Computed values

YSc$_5$N$_6$ in P-3m1 by WC => electronic DOS in a window of about ±0.4 eV centered on the Fermi energy 0.040 states/eV per atom
BaMnPb2 in I4/mmm by PBE => electronic DOS in a window of about ±0.2 eV centered on the Fermi energy 0.744 states/eV per atom, largest single-site spin moment (m$_{max}$) 3.568 Bohr magnetons
Na4Cl3Br in I4/mmm by MACE-MPA-0+D3(BJ) (machine-learned potential) (remark: without LO-TO splitting) => ω$_{max}$(Γ) 197 cm-1
Zn$_3$S$_2$Se in P3m1 by PBE => isotropic shear modulus μ (Hill approximation) 30.78 GPa, Hill-averaged Young's modulus 79.70 GPa, second-order elastic constant C$_{11}$ 113.3 GPa, second-order elastic constant C$_{12}$ 43.68 GPa, second-order elastic constant C$_{13}$ 36.46 GPa
Pb$_2$ZrHfO$_6$ in Pm by PBEsol => volume 14.3 Å3/atom
beta-gallium(II) sulfide, biaxial ε$_∥$ = +2%, (0001) plane by PBE+D3(BJ) => calculated direct band gap 1.124 eV; vs expt.: unstrained GaS (P63/mmc): smallest direct gap 3.05 eV
In$_2$GaYN$_4$ in Pm by PBEsol => hole effective mass m$_h$* harmonically averaged over directions 1.923 m0
Li$_3$VTe$_4$ in Pm-3m by PBE (remark: doubtful: it includes the strain energy of another functional's geometry) => ΔE$_f$ 0.02 eV atom⁻¹
AgCu$_3$Co$_2$Sn$_2$ in R3m by MACE-MPA-0 (machine-learned potential) => lowest zone-centre optic mode frequency (negative when imaginary) 14.27 cm-1
Ga3As2Sb in Cm by HSE06 => calculated E$_g$ 0.73 eV
Al$_5$Co$_2$MnNi$_2$ in P4/mmm by PBEsol => volume 11.7 Å3/atom
BC$_2$N in P222$_1$, uniaxial strain ε = +1% along [001] by PBEsol => unit cell dimension a 3.576 angstrom, lattice parameter b 3.628 angstrom, c lattice constant 3.623 angstrom, crystallographic density D$_x$ 3.450 g/cm³, avg. NN distance r$_{NN}$ 1.551 angstrom, shortest B nearest-neighbour distance 1.575 angstrom